DFT results

cubic Rb2RuI6 in Fm-3m by r2SCAN → theoretical energy band gap 0.00 eV
rhombohedral CsNa2As in R3m by mBEEF → E_form -0.45 eV per atom
rhombohedral Pb3Si4C2Ge5 in R3m, cell parameters taken from Sn3Si4C2Ge5 by PBEsol → DOS near E_F (about ±0.4 eV) 0.214 states/eV per atom
monoclinic CoPtPdNi in P2/m by r2SCAN → DOS near E_F (about ±0.2 eV) 0.794 states/eV per atom, ⟨v_F⟩ 3.720 10⁵ m/s, near-E_F spin polarization -62.55 %, largest single-site spin moment (m_max) 2.149 μB
cubic Ta3TiMn8In4 in Pm-3m by PET-OMat-S (machine-learned potential) (remark: without LO-TO splitting) → highest phonon wavenumber at q = 0 (without LO–TO splitting) 260 cm⁻¹
monoclinic C6H16ClIN2Zn in C2/c, at p = 3 GPa by r²SCAN+D3(BJ) → average volume per atom 9.0 A^3/atom; vs experiment: C6H16ClIN2Zn (C2/c) at ambient pressure: volume 10.90 Å³/atom (100 K, diffraction)
monoclinic La5V2O12 in C2/m, FM ordering by HSE06 → theoretical energy band gap 1.46 eV
monoclinic tantalum pentoxide (Ta2O5) in C2/m, +1.6% uniaxial strain parallel to [001] by evGW@r²SCAN → theoretical minimum direct energy gap 6.231 eV; vs experiment: unstrained Ta2O5 (Amm2): band gap 4.0 eV (powder, diffuse reflectance)
orthorhombic Hf3InC in Cmcm by r²SCAN-L → DOS near E_F (about ±0.2 eV) 0.520 states/eV per atom
cubic NbCu7 in Fm-3m by LDA → DOS near E_F (about ±0.2 eV) 1.009 states/eV per atom, largest single-site spin moment (m_max) 0.000 μB
trigonal SrCoAlO6 in P-31c, cell parameters taken from SrCoGaO6 by r2SCAN → mean distance to the closest neighbouring atom 1.921 Å, average distance from the Al site to its 6 nearest neighbors 1.900 Å
rhombohedral InAl4N2P3 in R3m, +2% biaxial strain parallel to (0001), zero out-of-plane strain by HSE06 → mean distance to the closest neighbouring atom 2.129 Å, minimum first-shell distance around P 2.320 Å, longest P–neighbour distance in the first coordination sphere 2.554 Å
Ga6NPAs4 in Pm by MACE-MPA-0 (machine-learned potential) → elastic-constant Debye temperature T_D 312.4 K
HfZr2S3Te3 in Cm by LDA → DOS near E_F (about ±0.2 eV) 0.183 states/eV per atom
trigonal AcCuTeO6 in P312 by r2SCAN (remark: doubtful) → directional harmonic mean hole mass ⟨1/m_h*⟩⁻¹ 5.100 m₀
orthorhombic NbCoNi in Cmcm by optB88-vdW → average volume per atom 13.0 A^3/atom
orthorhombic PdZn in Pmmn by rev-vdW-DF2 → average volume per atom 14.7 A^3/atom; vs experiment: PdZn (P4/mmm): volume 14.06 Å³/atom (diffraction)
cubic TiMn4Al in F-43m by SG4 → DOS near E_F (about ±0.2 eV) 1.299 states/eV per atom
orthorhombic Y3Cu4As4 in Immm by PBEsol → E_form -0.77 eV per atom
tetragonal U2RuGa8 in P4/mmm by PBEsol+SOC (remark: not the ground state; doubtful) → DOS near E_F (about ±0.4 eV) 1.161 states/eV per atom, largest single-site spin moment (m_max) 0.994 μB, maximum absolute site-resolved orbital moment m_orb 1.161 μB
rhombohedral Ir3GaB in R-3m by r2SCAN → E_form -0.25 eV per atom
cubic MgTaCu4 in F-43m, +1.5% biaxial strain parallel to (001), zero out-of-plane strain by optB88-vdW → DOS near E_F (about ±0.2 eV) 0.743 states/eV per atom
tetragonal LuBiO4 in I4_1/a by HSE06 → theoretical minimum direct energy gap 2.526 eV
rhombohedral Mg2Ni3Si in R-3m, -1% uniaxial strain parallel to [0001] by PET-MAD-S 1.6 (machine-learned potential) → average volume per atom 12.8 A^3/atom
monoclinic Mn5Fe in Cm, under biaxial strain of +0.8% in the (100) plane by PET-OMat-S (machine-learned potential) → E_strain 1.396 meV per atom, half-trace of the in-plane stress tensor (compression negative) 2.616 GPa
cubic RuPtRhAl in F-43m by PBEsol → volumetric mass density 12.58 g/cm3, mean distance to the closest neighbouring atom 2.634 Å, a-axis length 6.082 Å, average distance from the Rh site to its 8 nearest neighbors 2.634 Å
tetragonal AgCuBi in I4/mmm, +2.4% uniaxial strain parallel to [100] by HSE06 → theoretical energy band gap 0.00 eV
W2MoSe3STe2 in P1, Cm order with 42% unlike pairs by r²SCAN+D3(BJ) → average volume per atom 21.7 A^3/atom
CrNi6Al in P4/mmm, on the lattice of CrNi6Sn by PBEsol → DOS near E_F (about ±0.2 eV) 1.043 states/eV per atom, near-E_F spin polarization 57.10 %
hexagonal Ti3Sn, -0.75% uniaxial strain parallel to [0001] by PBEsol → E_strain 0.857 meV per atom, σ (uniaxial, tension positive) -1.500 GPa
tetragonal Ir2PtAl3 in P4/mmm by HSE06 → E_form -1.15 eV per atom
tetragonal silver bismuth telluride (AgBiTe2) in I-42d by N12-SX → theoretical minimum direct energy gap 1.337 eV, directional harmonic mean hole mass ⟨1/m_h*⟩⁻¹ 0.831 m₀; vs experiment: AgBiTe2 (rocksalt (B1), Fm-3m): band gap 0.3 eV